First-principles data

Crystal, Space group, Case, Method, Atomic volume [Å^3/atom], lab value
UReB3, #194, +2.4% uniaxial deformation along [11-20], rMS-RPBEl, 11.4, unstrained UReB3 (P63/mmc): volume 11.40 Å³/atom (diffraction)
Mg2La3Sn, #65, +2.4% uniaxial deformation along [010], BEEF-vdW, 31.5, -
Lu2C2N4O, #15, -, PBEsol, 11.0, -
Ca2IrPdZn, #44, -, PET-OMat-S (machine-learned potential), 21.1, -
dicalcium stannate, #55, -1.5% isotropic strain within the (010) plane, PET-MAD-S 1.6 (machine-learned potential), 12.8, unstrained Ca2SnO4 (Pbam): volume 13.02 Å³/atom (diffraction)
dicopper telluride, #63, -1% isotropic strain within the (010) plane, rVV10, 20.1, -
CdGa4Bi4Se, R3m, -, PET-OMAD-S (machine-learned potential), 31.0, -
Ta4SnC2Se, #187, -, mBEEF, 14.9, -
Fe5CoPd2Ni2, P4/mmm, -1% biaxial strain in the (001) plane, PBEsol, 11.7, -
LaBiAl2O6, P-3m1, -, PBEsol, 13.1, -
MgCu2I4, #121, -, r²SCAN, 32.6, -
Ir3AgCu2, #156, +0.5% isotropic strain within the (10-10) plane, PBEsol, 13.8, -